According to DFT-PBE, the point defect Hf(Ti) in C54 titanium disilicide (25% Hf doping) has an a-axis length of 4.871 Å, a unit-cell parameter b of 8.367 Å, a length of lattice vector c of 8.659 Å, an average distance from the dopant site to its 10 nearest neighbors of 2.756 Å and a relative change in mean atomic volume of 3.827 %.
According to DFT-PBEsol, a (11-20)-oriented C1 Nb1 V1 surface in P3m1, No. 156 (6.0 Å thick) has a DOS near EF (about ±0.2 eV) of 0.960 states/eV per atom.
At the GFN1-xTB (tight binding) level, B3 beryllium telluride shows a V/N of 21.4 Å^3/atom.
As measured, the (110) surface of AlSb (F-43m) has an ionisation energy of 5.22 eV ((110) face). At the PBE+D4 level, the (110) surface of AlSb in F-43m (17.4 Å film) shows a valence band maximum below the vacuum level of 4.92 eV.
According to MACE-MPA-0 (machine-learned potential), a neutral Se-on-Te antisite (site 1 of 3) in Mo2SeTe3 in P3m1 (24-atom cell, from the pure elements) (remark: doubtful: it includes the strain energy of another functional's geometry) has an E_form of -0.51 eV.
At the PET-OMat-S (machine-learned potential) level, Hf2 O8 W1 Zr1 in P-4m2, No. 115 shows a Debye temperature from elastic constants of 474.1 K.
According to PET-OMat-S (machine-learned potential), the point defect Pt(Se)× in a sheet of platinum diselenide (36-atom simulation cell, Pt-rich chemical potentials) has an E_form of 1.56 eV.
At the HSE06@PBE level, a (100)-oriented film of hafnium oxide (around 10 Å in thickness) shows an electron affinity χ of 2.43 eV.